Relaxed structures from a DFT study of Sc on Ta's site in Ta3N5 (Cmcm)

They can include metastable forms and reference structures, such as a clean host or a free molecule. Learned potentials proposed many of the starting structures, and made any amorphous part.

A periodic cell (N50ScTa29, charge +2), relaxed in r2SCAN with forces of up to 0.91 eV/Å left:
80
Lattice="0 -10.2616 0 0 0 10.2984 -9.6807 -5.1308 0" pbc="T T T"
Ta -7.745 -11.605 0.598
Ta -3.884 -11.629 0.59
Ta -9.618 -6.476 0.568
Ta -5.751 -6.487 0.598
N -7.699 -7.086 0.741
Ta -1.914 -6.503 0.677
N -1.908 -1.954 0.733
N -9.664 -12.222 0.753
N -5.817 -12.227 0.759
N -3.842 -7.111 0.781
N -9.666 -14.9 1.165
N -7.707 -9.752 1.2
N -3.869 -9.783 1.218
N -5.828 -4.654 1.216
N -1.974 -4.632 1.237
Ta -7.643 -8.267 2.55
N -9.648 -7.526 2.507
Ta -1.999 -3.083 2.522
N -3.886 -2.441 2.545
Ta -9.659 -13.458 2.612
N -7.771 -12.706 2.583
Ta -3.814 -8.3 2.612
N -5.737 -7.613 2.595
N -1.903 -7.558 2.556
Ta -5.844 -3.123 2.554
N -9.613 -14.982 3.918
N -7.782 -9.753 3.923
N -5.719 -4.666 3.908
N -1.835 -4.584 3.884
N -3.66 -9.796 3.98
Ta -9.643 -6.598 4.236
N -5.826 -12.235 4.338
N -7.682 -7.07 4.362
N -0.038 -7.128 4.428
Ta -1.892 -6.386 4.395
N -1.94 -1.994 4.369
Ta -3.897 -11.656 4.516
Ta -7.748 -11.622 4.536
N -3.771 -7.175 4.483
Ta -5.731 -6.498 4.523
Sc -9.585 -13.912 5.759
Ta -7.756 -8.834 5.763
Ta -5.794 -3.759 5.755
Ta -1.913 -3.696 5.785
N -7.649 -13.359 5.925
Ta -3.922 -8.95 5.862
N -5.808 -8.356 5.929
N -9.673 -8.005 5.894
N -3.836 -3.173 5.881
N -4.233 -10.833 6.335
N -1.899 -5.659 6.279
N -7.794 -10.687 6.362
N -5.805 -5.627 6.353
N -1.889 -9.594 6.465
N -1.052 -10.471 6.656
N -3.755 -7.792 7.611
N -5.783 -13 7.735
Ta -3.914 -12.283 7.694
Ta -7.732 -12.239 7.691
N -7.737 -7.754 7.723
N -0.016 -7.676 7.723
Ta -5.778 -7.125 7.714
N -1.96 -2.811 7.741
Ta -1.876 -6.944 7.833
Ta -0.058 -1.997 7.809
N -9.615 -5.55 8.989
N -7.707 -10.707 9.066
N -3.792 -10.74 9.052
N -5.747 -5.61 9.065
N -1.891 -5.56 9.117
N -7.736 -13.383 9.507
N -5.743 -8.293 9.485
N -9.665 -8.244 9.488
Ta -7.684 -8.86 9.635
N -1.918 -8.247 9.552
N -3.882 -3.147 9.568
Ta -9.663 -13.941 9.668
Ta -3.816 -8.895 9.686
Ta -5.817 -3.749 9.67
Ta -1.972 -3.688 9.713

A periodic cell (N50ScTa29, charge +2, atomic moments summing to 1.3 μB), relaxed in r2SCAN with forces of up to 0.63 eV/Å left:
80
Lattice="0 -10.2616 0 0 0 10.2984 -9.6807 -5.1308 0" pbc="T T T"
Ta -7.746 -11.594 0.608
Ta -3.885 -11.626 0.601
Ta -9.628 -6.462 0.587
Ta -5.76 -6.486 0.607
N -9.663 -12.209 0.749
Ta -1.913 -6.507 0.683
N -1.909 -1.951 0.729
N -5.817 -12.224 0.756
N -7.711 -7.08 0.752
N -3.85 -7.106 0.786
N -3.868 -9.777 1.216
N -0.003 -9.755 1.165
N -7.726 -9.738 1.215
N -5.834 -4.65 1.22
N -1.965 -4.627 1.234
Ta -1.973 -3.067 2.53
N -3.883 -2.426 2.543
Ta -9.65 -13.441 2.602
N -7.759 -12.685 2.582
Ta -3.837 -8.287 2.611
Ta -7.686 -8.229 2.572
N -5.759 -7.595 2.606
N -1.908 -7.561 2.554
N -9.667 -7.475 2.561
Ta -5.835 -3.12 2.552
N -9.556 -14.95 3.895
N -7.783 -9.743 3.922
N -5.713 -4.667 3.912
N -1.861 -4.585 3.88
N -3.759 -9.809 3.953
N -5.82 -12.246 4.349
Ta -9.679 -6.538 4.348
N -7.71 -7.053 4.392
N -0.031 -7.105 4.424
Ta -1.9 -6.38 4.382
N -1.965 -2.031 4.372
Ta -3.896 -11.669 4.502
Ta -7.737 -11.609 4.528
N -3.769 -7.182 4.479
Ta -5.742 -6.499 4.528
Sc -9.553 -13.866 5.743
Ta -3.959 -8.98 5.842
Ta -7.773 -8.843 5.765
Ta -5.781 -3.762 5.756
Ta -1.916 -3.713 5.795
N -7.635 -13.355 5.931
N -5.815 -8.347 5.916
N -9.678 -8.085 5.919
N -3.839 -3.175 5.906
N -1.815 -9.697 6.329
N -1.906 -5.685 6.275
N -4.212 -10.822 6.355
N -7.775 -10.694 6.363
N -0.94 -10.6 6.391
N -5.796 -5.63 6.359
N -3.758 -7.819 7.596
N -5.785 -12.993 7.746
Ta -3.905 -12.287 7.722
Ta -7.72 -12.235 7.702
N -7.728 -7.745 7.722
N -0.016 -7.682 7.716
Ta -5.767 -7.126 7.716
N -1.953 -2.759 7.736
Ta -1.884 -6.964 7.842
Ta -0.028 -2.014 7.826
N -9.603 -5.56 9.004
N -7.699 -10.701 9.072
N -3.803 -10.739 9.059
N -5.746 -5.61 9.072
N -1.898 -5.562 9.11
N -7.74 -13.382 9.512
N -9.664 -8.255 9.495
N -5.747 -8.287 9.495
N -1.923 -8.242 9.563
N -3.877 -3.154 9.566
Ta -9.666 -13.951 9.651
Ta -7.683 -8.86 9.659
Ta -3.823 -8.893 9.691
Ta -5.821 -3.747 9.671
Ta -1.966 -3.696 9.723

A periodic cell (N50ScTa29, charge +4), relaxed in r2SCAN with forces of up to 0.75 eV/Å left:
80
Lattice="0 -10.2616 0 0 0 10.2984 -9.6807 -5.1308 0" pbc="T T T"
Ta -7.746 -11.625 0.602
Ta -3.884 -11.624 0.599
Ta -9.613 -6.486 0.596
Ta -5.745 -6.474 0.61
N -7.69 -7.094 0.744
Ta -1.912 -6.516 0.681
N -1.906 -1.956 0.723
N -9.664 -12.255 0.753
N -5.816 -12.234 0.751
N -3.838 -7.102 0.774
N -9.672 -14.912 1.165
N -7.661 -9.774 1.212
N -3.849 -9.775 1.215
N -5.839 -4.638 1.217
N -1.986 -4.631 1.234
Ta -7.631 -8.264 2.535
N -9.65 -7.541 2.498
Ta -1.999 -3.078 2.516
Ta -9.669 -13.468 2.602
N -7.773 -12.714 2.599
Ta -3.82 -8.288 2.596
N -5.733 -7.588 2.588
N -1.902 -7.547 2.56
Ta -5.841 -3.113 2.559
N -3.882 -2.41 2.556
N -7.806 -9.752 3.917
N -3.778 -9.78 3.948
N -5.7 -4.636 3.906
N -1.856 -4.558 3.884
N -9.657 -14.986 3.965
Ta -9.635 -6.613 4.22
N -7.684 -7.06 4.341
N -5.809 -12.208 4.369
N -0.046 -7.126 4.43
Ta -1.903 -6.352 4.381
N -1.939 -1.984 4.375
Ta -7.74 -11.615 4.513
Ta -3.874 -11.641 4.487
N -3.77 -7.164 4.497
Ta -5.754 -6.456 4.495
Sc -9.535 -13.833 5.733
Ta -7.824 -8.858 5.74
Ta -4.088 -8.87 5.792
Ta -5.774 -3.739 5.771
Ta -1.922 -3.681 5.79
N -7.642 -13.362 5.917
N -5.876 -8.355 5.89
N -9.673 -8.001 5.905
N -3.834 -3.148 5.904
N -1.895 -5.653 6.271
N -5.818 -5.624 6.336
N -3.977 -10.764 6.378
N -7.826 -10.695 6.361
N -1.936 -9.826 6.456
N -1.07 -10.547 6.657
N -3.759 -7.796 7.543
N -5.792 -12.957 7.731
Ta -3.886 -12.295 7.745
Ta -7.731 -12.236 7.696
N -7.698 -7.785 7.735
N -0.056 -7.72 7.683
Ta -5.769 -7.088 7.739
N -1.936 -2.723 7.733
Ta -1.892 -6.921 7.833
Ta -9.641 -7.238 7.906
N -9.607 -5.593 8.972
N -7.704 -10.724 9.072
N -3.806 -10.742 9.064
N -5.74 -5.6 9.066
N -1.877 -5.551 9.12
N -7.756 -13.397 9.491
N -9.64 -8.311 9.531
N -5.719 -8.28 9.488
N -1.925 -8.239 9.542
N -3.884 -3.154 9.557
Ta -9.679 -13.959 9.655
Ta -7.629 -8.892 9.667
Ta -3.811 -8.899 9.699
Ta -5.835 -3.736 9.676
Ta -1.98 -3.694 9.742

A periodic cell (N50ScTa29, charge +1, atomic moments summing to 0.7 μB), relaxed in r2SCAN with forces of up to 0.25 eV/Å left:
80
Lattice="0 -10.2616 0 0 0 10.2984 -9.6807 -5.1308 0" pbc="T T T"
Ta -7.658 -11.613 0.582
Ta -3.847 -11.61 0.602
Ta -9.676 -6.479 0.621
Ta -5.824 -6.481 0.605
Ta -2.014 -6.481 0.592
N -5.777 -12.213 0.736
N -3.901 -7.085 0.731
N 0.001 -7.038 0.746
N -7.763 -7.081 0.76
N -1.918 -1.953 0.762
N -7.705 -9.775 1.192
N -3.883 -9.77 1.212
N -5.798 -4.639 1.21
N -1.993 -4.643 1.193
N 0 -9.762 1.344
Ta -0.007 -8.095 2.384
N -7.723 -12.684 2.535
Ta -7.675 -8.301 2.528
N -5.795 -7.572 2.527
N -1.96 -7.548 2.528
Ta -2.02 -3.169 2.532
N 0 -2.556 2.518
N -3.888 -2.437 2.536
Ta -3.887 -8.256 2.554
Ta -5.813 -3.127 2.557
N -7.705 -9.81 3.923
N -3.859 -9.779 3.913
N -1.954 -4.68 3.921
N -5.82 -4.648 3.913
N -0.002 -7.166 4.309
N -7.696 -7.148 4.339
N -3.882 -7.108 4.349
N -1.983 -2.024 4.347
N -5.8 -12.239 4.357
Ta -9.675 -7.005 4.438
Ta -7.74 -11.687 4.529
Ta -3.878 -11.631 4.519
Ta -1.939 -6.554 4.533
Ta -5.797 -6.498 4.531
N -0.009 -10.259 4.844
Ta -7.678 -8.953 5.761
Ta -3.862 -8.882 5.751
Ta -2 -3.818 5.759
Ta -5.816 -3.747 5.756
N -9.676 -8.409 5.916
N -5.791 -8.283 5.916
N -3.883 -3.158 5.918
N -7.664 -13.327 5.958
Sc -0.001 -8.596 5.957
N -2.015 -8.194 5.962
N -9.675 -5.622 6.132
N -7.712 -10.749 6.384
N -3.857 -10.741 6.353
N -5.822 -5.609 6.356
N -1.986 -5.617 6.383
Ta -7.676 -12.263 7.742
Ta -3.845 -12.25 7.711
N -7.758 -7.794 7.698
Ta -9.669 -7.094 7.703
Ta -5.813 -7.121 7.716
Ta -1.987 -7.129 7.745
N -1.915 -2.659 7.696
N -5.765 -12.954 7.758
N -3.909 -7.822 7.765
N -9.678 -12.819 7.888
N -7.707 -10.712 9.064
N -3.865 -10.727 9.058
N -9.679 -5.564 9.064
N -5.809 -5.595 9.058
N -1.956 -5.581 9.066
N -5.837 -8.27 9.537
N -3.843 -3.139 9.535
N 0.001 -3.092 9.488
N -7.722 -13.412 9.569
Ta -7.752 -8.861 9.643
Ta -0.006 -8.824 9.629
N -1.955 -8.286 9.569
Ta -1.937 -3.731 9.645
Ta -3.905 -8.878 9.656
Ta -5.782 -3.749 9.656

A periodic cell (N50ScTa29, charge +3, atomic moments summing to 0.7 μB), relaxed in r2SCAN with forces of up to 0.83 eV/Å left:
80
Lattice="0 -10.2616 0 0 0 10.2984 -9.6807 -5.1308 0" pbc="T T T"
Ta -7.747 -11.613 0.599
Ta -3.883 -11.624 0.595
Ta -9.616 -6.478 0.583
Ta -5.749 -6.482 0.607
N -9.665 -12.236 0.748
N -7.696 -7.089 0.745
Ta -1.915 -6.509 0.681
N -1.907 -1.956 0.726
N -5.817 -12.229 0.753
N -3.842 -7.108 0.779
N -9.674 -14.903 1.162
N -7.689 -9.761 1.207
N -3.862 -9.779 1.222
N -5.834 -4.647 1.215
N -1.986 -4.632 1.235
Ta -7.642 -8.26 2.544
N -9.653 -7.528 2.506
Ta -2.001 -3.081 2.519
N -3.883 -2.424 2.548
Ta -9.664 -13.459 2.604
N -7.771 -12.705 2.586
Ta -3.818 -8.293 2.613
N -5.738 -7.602 2.593
N -1.904 -7.551 2.557
Ta -5.841 -3.114 2.553
N -9.626 -14.981 3.928
N -7.796 -9.752 3.917
N -5.707 -4.65 3.904
N -1.848 -4.57 3.883
N -3.714 -9.787 3.972
Ta -9.642 -6.6 4.232
N -5.819 -12.227 4.348
N -7.686 -7.062 4.352
N -0.043 -7.128 4.427
Ta -1.9 -6.367 4.386
N -1.942 -1.989 4.379
Ta -7.743 -11.62 4.52
Ta -3.886 -11.648 4.509
N -3.771 -7.167 4.489
Ta -5.742 -6.474 4.506
Sc -9.543 -13.874 5.735
Ta -7.804 -8.848 5.747
Ta -4.046 -8.923 5.836
Ta -5.779 -3.75 5.761
Ta -1.919 -3.694 5.793
N -7.638 -13.358 5.92
N -5.854 -8.35 5.902
N -9.677 -8.011 5.902
N -3.834 -3.163 5.896
N -1.898 -5.665 6.275
N -5.812 -5.627 6.344
N -4.174 -10.802 6.353
N -7.81 -10.691 6.358
N -1.83 -9.688 6.482
N -1.01 -10.526 6.652
N -3.764 -7.803 7.569
N -5.786 -12.983 7.734
Ta -3.903 -12.283 7.716
Ta -7.73 -12.236 7.693
N -7.718 -7.77 7.727
N -0.032 -7.694 7.7
Ta -5.777 -7.102 7.731
N -1.949 -2.774 7.74
Ta -1.885 -6.938 7.836
Ta -0.003 -2.056 7.86
N -9.594 -5.574 8.983
N -7.701 -10.714 9.067
N -3.792 -10.741 9.057
N -5.741 -5.605 9.067
N -1.886 -5.557 9.117
N -7.747 -13.388 9.498
N -9.652 -8.278 9.512
N -5.732 -8.287 9.488
N -1.924 -8.245 9.545
N -3.884 -3.147 9.562
Ta -9.67 -13.952 9.659
Ta -7.656 -8.876 9.654
Ta -3.815 -8.901 9.699
Ta -5.825 -3.74 9.672
Ta -1.978 -3.69 9.724

A periodic cell (N100ScTa59, charge -2), relaxed in r2SCAN with forces of up to 0.13 eV/Å left:
160
Lattice="5.8084 -5.1308 10.2984 5.8084 -5.1308 -10.2984 13.553 5.1308 0" pbc="T T T"
Ta 15.493 -1.356 -9.677
N 13.56 -1.966 -9.541
N 5.807 -4.677 -9.136
Ta 9.676 -3.08 -7.724
Ta 13.553 -3.102 -7.724
N 11.626 -2.403 -7.723
N 15.489 -2.421 -7.723
N 9.665 -4.637 -6.38
N 13.549 -4.643 -6.377
N 15.503 0.492 -6.379
N 5.808 -4.677 -6.312
N 9.697 -1.975 -5.884
N 13.559 -1.966 -5.906
N 17.424 -1.975 -5.907
N 21.297 -1.973 -5.907
Ta 9.676 -6.486 -5.768
Ta 7.724 -1.381 -5.796
Ta 11.615 -1.368 -5.761
Ta 15.493 -1.356 -5.768
Ta 19.36 -1.358 -5.749
Ta 5.808 -3.775 -4.561
Ta 9.68 -3.753 -4.535
Ta 13.556 -3.759 -4.532
Ta 17.424 -3.761 -4.532
Ta 15.49 1.38 -4.534
N 3.872 -3.157 -4.384
N 7.746 -3.157 -4.385
N 11.623 -3.161 -4.38
N 15.49 -3.159 -4.386
N 19.361 -3.178 -4.375
N 13.546 1.968 -4.39
N 9.685 -5.609 -3.93
N 13.555 -5.609 -3.928
N 7.768 -0.479 -3.912
N 11.622 -0.48 -3.918
N 15.487 -0.479 -3.925
N 19.361 -0.491 -3.887
N 11.617 -7.81 -2.588
Ta 9.688 -7.142 -2.566
Ta 13.554 -7.145 -2.566
N 5.809 -2.68 -2.561
N 9.683 -2.698 -2.574
N 13.556 -2.696 -2.574
N 17.421 -2.703 -2.574
N 21.298 -2.702 -2.574
Ta 3.88 -2.011 -2.581
Ta 7.746 -2.014 -2.582
Ta 11.619 -2.022 -2.569
Ta 15.491 -2.016 -2.574
Ta 19.364 -2.021 -2.576
N 11.612 2.428 -2.574
N 15.49 2.429 -2.574
Ta 13.556 3.11 -2.571
N 9.656 -5.609 -1.237
N 13.577 -5.61 -1.236
N 17.431 -5.611 -1.23
N 21.296 -5.61 -1.223
N 3.877 -0.478 -1.219
N 7.748 -0.479 -1.221
N 11.614 -0.484 -1.223
N 15.496 -0.481 -1.225
N 19.355 -0.478 -1.218
N 9.679 -8.287 -0.763
N 13.554 -8.288 -0.764
N 3.873 -3.158 -0.759
N 7.747 -3.156 -0.756
N 11.617 -3.166 -0.759
N 15.486 -3.159 -0.76
N 19.354 -3.163 -0.758
N 9.681 1.971 -0.761
N 13.552 1.952 -0.772
Ta 11.616 -8.904 -0.588
Ta 5.809 -3.755 -0.623
Ta 9.676 -3.777 -0.62
Ta 13.555 -3.778 -0.618
Ta 17.423 -3.76 -0.618
Ta 21.297 -3.75 -0.614
Ta 7.747 1.372 -0.617
Ta 11.615 1.37 -0.616
Ta 15.494 1.373 -0.619
Ta 9.697 -6.509 0.65
Ta 13.533 -6.511 0.648
Ta 17.425 -6.499 0.614
Ta 3.869 -1.355 0.62
Ta 7.745 -1.366 0.618
Ta 11.615 -1.371 0.619
Ta 15.486 -1.367 0.618
Ta 19.36 -1.363 0.619
Ta 13.553 3.771 0.602
N 15.506 -7.106 0.735
N 11.615 -7.048 0.687
N 21.279 -1.976 0.736
N 5.805 -1.96 0.762
N 9.679 -1.961 0.763
N 13.552 -1.962 0.763
N 17.42 -1.971 0.76
N 11.616 3.156 0.759
N 15.49 3.158 0.759
N 5.808 -4.64 1.228
N 9.678 -4.639 1.225
N 13.551 -4.64 1.224
N 17.423 -4.646 1.227
N 21.311 -4.639 1.23
N 3.856 0.494 1.232
N 7.74 0.488 1.229
N 11.611 0.481 1.227
N 15.491 0.483 1.227
Sc 11.614 -8.225 2.574
N 9.602 -7.441 2.574
N 13.629 -7.443 2.575
Ta 5.801 -3.106 2.575
Ta 9.675 -3.113 2.575
Ta 13.548 -3.114 2.575
Ta 17.421 -3.108 2.575
Ta 21.297 -3.08 2.574
N 3.871 -2.424 2.575
N 7.743 -2.426 2.575
N 11.614 -2.431 2.575
N 15.486 -2.429 2.575
N 19.351 -2.408 2.575
Ta 11.619 2.021 2.575
Ta 15.48 2.023 2.575
N 13.551 2.685 2.575
N 5.808 -4.64 3.922
N 9.679 -4.639 3.926
N 13.552 -4.641 3.926
N 17.424 -4.646 3.924
N 11.612 0.481 3.923
N 15.492 0.483 3.924
N 5.805 -1.96 4.388
N 9.678 -1.96 4.387
N 13.551 -1.961 4.387
N 17.419 -1.971 4.39
N 21.278 -1.977 4.414
N 11.615 -7.049 4.461
Ta 9.696 -6.509 4.502
Ta 7.744 -1.365 4.533
Ta 11.614 -1.372 4.532
Ta 15.485 -1.367 4.534
Ta 19.359 -1.363 4.533
Ta 5.81 -3.756 5.772
Ta 9.678 -3.776 5.77
Ta 13.556 -3.778 5.768
Ta 17.424 -3.76 5.768
Ta 15.495 1.374 5.768
N 3.873 -3.158 5.909
N 7.747 -3.156 5.907
N 11.618 -3.166 5.909
N 15.487 -3.159 5.911
N 9.656 -5.609 6.386
N 11.613 -0.484 6.374
N 15.495 -0.48 6.375
N 19.355 -0.478 6.369
N 9.683 -2.697 7.724
N 13.556 -2.696 7.724
Ta 11.62 -2.022 7.72
Ta 15.491 -2.015 7.726
N 19.362 -0.491 9.038
N 11.623 -3.16 9.531
Ta 9.679 -3.753 9.684

A periodic cell (N100ScTa59), relaxed in r2SCAN with forces of up to 0.13 eV/Å left:
160
Lattice="5.8084 -5.1308 10.2984 5.8084 -5.1308 -10.2984 13.553 5.1308 0" pbc="T T T"
Ta 15.502 -1.361 -9.66
N 13.561 -1.969 -9.538
N 5.806 -5.016 -8.434
Ta 9.689 -3.075 -7.719
Ta 13.56 -3.102 -7.718
N 11.623 -2.395 -7.718
N 15.472 -2.407 -7.718
N 5.809 -5.041 -7.051
N 9.676 -4.632 -6.377
N 13.556 -4.645 -6.375
N 15.5 0.505 -6.368
N 9.702 -1.968 -5.872
N 13.561 -1.97 -5.899
N 17.412 -1.997 -5.918
N 21.318 -1.995 -5.919
Ta 9.675 -6.489 -5.784
N 5.807 -2.073 -5.777
Ta 7.755 -1.393 -5.786
Ta 11.635 -1.36 -5.757
Ta 15.503 -1.359 -5.776
Ta 19.363 -1.368 -5.794
Ta 13.571 -3.751 -4.535
Ta 17.431 -3.757 -4.545
Ta 9.711 -3.749 -4.536
Ta 15.47 1.373 -4.521
N 7.783 -3.168 -4.355
N 11.638 -3.156 -4.374
N 15.497 -3.153 -4.382
N 19.364 -3.15 -4.401
Ta 5.811 -3.586 -4.315
N 3.836 -3.166 -4.344
N 13.545 2.002 -4.334
N 19.356 -0.411 -4.068
N 9.692 -5.604 -3.934
N 13.59 -5.606 -3.931
N 7.79 -0.482 -3.907
N 11.637 -0.476 -3.913
N 15.467 -0.477 -3.921
N 11.623 -7.792 -2.561
Ta 9.611 -7.104 -2.589
Ta 13.639 -7.113 -2.582
N 5.815 -2.656 -2.572
N 9.711 -2.681 -2.558
N 13.567 -2.704 -2.566
N 17.429 -2.675 -2.586
N 21.27 -2.653 -2.595
Ta 7.83 -1.983 -2.553
Ta 11.651 -2.009 -2.558
Ta 15.492 -2.005 -2.573
Ta 19.34 -1.966 -2.594
N 11.619 2.457 -2.553
Ta 3.804 -1.974 -2.546
N 15.462 2.479 -2.542
Ta 13.533 3.163 -2.548
N 19.35 -0.449 -1.254
N 9.641 -5.606 -1.23
N 13.6 -5.613 -1.23
N 17.446 -5.607 -1.225
N 21.277 -5.608 -1.216
N 3.883 -0.473 -1.202
N 7.784 -0.476 -1.207
N 11.641 -0.487 -1.215
N 15.487 -0.48 -1.22
Ta 11.619 -8.72 -0.816
N 9.644 -8.297 -0.791
N 13.591 -8.299 -0.779
N 3.881 -3.157 -0.766
N 7.749 -3.159 -0.761
N 11.627 -3.177 -0.757
N 15.499 -3.165 -0.762
N 19.353 -3.127 -0.805
N 9.686 1.977 -0.758
N 13.554 1.974 -0.742
Ta 9.69 -3.775 -0.606
Ta 13.563 -3.779 -0.613
Ta 17.427 -3.758 -0.622
Ta 21.278 -3.757 -0.617
Ta 5.813 -3.744 -0.574
Ta 7.761 1.379 -0.603
Ta 11.617 1.371 -0.596
Ta 15.493 1.372 -0.593
N 11.615 -7.198 0.64
Ta 9.673 -6.524 0.646
Ta 17.443 -6.491 0.619
Ta 3.868 -1.36 0.648
Ta 7.759 -1.364 0.635
Ta 11.623 -1.38 0.622
Ta 15.493 -1.378 0.616
Ta 19.356 -1.369 0.6
Ta 13.555 3.745 0.643
N 15.511 -7.098 0.734
Ta 13.564 -6.524 0.65
N 21.278 -1.967 0.727
N 5.82 -1.965 0.767
N 9.689 -1.981 0.77
N 13.562 -1.979 0.771
N 17.432 -1.974 0.758
N 11.603 3.129 0.777
N 15.51 3.132 0.778
N 9.714 -4.662 1.231
N 13.53 -4.662 1.229
N 5.81 -4.645 1.227
N 17.448 -4.638 1.225
N 21.307 -4.627 1.229
N 3.867 0.498 1.24
N 7.747 0.486 1.237
N 11.579 0.461 1.229
N 15.531 0.463 1.229
Sc 11.615 -8.155 2.579
N 9.601 -7.412 2.58
N 13.629 -7.419 2.58
Ta 5.811 -3.102 2.582
Ta 9.693 -3.123 2.58
Ta 13.555 -3.125 2.58
Ta 17.43 -3.108 2.58
Ta 21.292 -3.076 2.579
N 3.9 -2.41 2.58
N 7.756 -2.432 2.58
N 11.625 -2.447 2.58
N 15.501 -2.448 2.58
N 19.364 -2.383 2.58
Ta 11.618 1.992 2.58
Ta 15.486 1.994 2.58
N 13.556 2.491 2.575
N 9.711 -4.663 3.931
N 13.529 -4.662 3.932
N 5.809 -4.645 3.935
N 17.448 -4.638 3.934
N 11.58 0.462 3.93
N 15.532 0.463 3.931
N 5.819 -1.966 4.394
N 9.688 -1.98 4.39
N 13.561 -1.978 4.389
N 17.431 -1.974 4.402
N 21.278 -1.968 4.433
Ta 9.671 -6.524 4.515
Ta 7.758 -1.365 4.527
Ta 11.622 -1.38 4.54
Ta 15.492 -1.378 4.545
Ta 19.355 -1.366 4.561
Ta 5.813 -3.743 5.739
Ta 9.689 -3.775 5.766
Ta 13.563 -3.779 5.774
Ta 17.427 -3.758 5.782
Ta 15.491 1.375 5.751
N 3.88 -3.155 5.926
N 7.75 -3.158 5.922
N 11.627 -3.175 5.917
N 15.498 -3.165 5.922
N 9.642 -5.606 6.391
N 11.642 -0.484 6.376
N 15.485 -0.478 6.38
N 19.349 -0.451 6.414
N 9.712 -2.681 7.72
N 13.566 -2.703 7.726
Ta 11.652 -2.008 7.718
Ta 15.491 -2.003 7.733
N 19.354 -0.415 9.226
N 11.638 -3.155 9.535
Ta 9.71 -3.749 9.698
